First-principles data

Al2TaNbO8 (Imm2); DFT (PBEsol); heat of formation -2.94 eV atom⁻¹
MoSSe, sheet; DFT (PBEsol) (remark: doubtful); E_vac − E_CBM 3.61 eV
KLaSn2O6 (Amm2), +1% isotropic strain within the (010) plane; DFT (PBEsol); computed minimum vertical band gap 1.195 eV
silver chromium disulfide (AgCrS2) (R3m), -4.5% isotropic strain within the (0001) plane; DFT (PBE); maximum local spin moment 3.042 Bohr magnetons [lab value: unstrained AgCrS2 (R3m): ordered moment = 2.66 μB (for Cr, 1.5 K, neutron powder diffraction)]
Mg2CdZnO4 (P3m1), +4.5% [1-100]/[0001] shear strain; MACE-MPA-0 (machine-learned potential) (remark: without LO-TO splitting); highest phonon wavenumber at q = 0 (without LO–TO splitting) 567 cm^-1
alpha-lithium gallium oxide; WC; computed energy gap 3.97 eV [lab value: LiGaO2 (Pna21): band gap = 5.6 eV (powder, optical band gap)]
stannite-type Cu2HgSiTe4, +1.5% strain along the [110] axis, no transverse cell relaxation; r2SCAN meta-GGA; computed minimum vertical band gap 0.233 eV
α-manganese(II) telluride (P63/mmc), uniaxially strained by +0.5% along [1-100]; DFT (PBE); average transverse strain -0.150 %
TaVS5 (I4mm); PET-MAD-S 1.6 (machine-learned potential); lowest optical-branch frequency at the BZ center (negative for an imaginary mode) -88.44 cm^-1
HfZrN2 (P-6m2), +1.2% uniaxial strain along [0001]; DFT (PBE); average transverse strain -0.211 %
SrSiN2 (P4/nmm); optB88-vdW (remark: doubtful); density of states within about 0.2 eV of the Fermi energy 0.077 states/eV per atom
rock-salt lithium chloride (Fm-3m), +1.5% isotropic strain within the (110) plane; MACE-MPA-0 (machine-learned potential); elastic strain energy 1.907 meV/atom; mean biaxial stress (tension positive) 1.152 GPa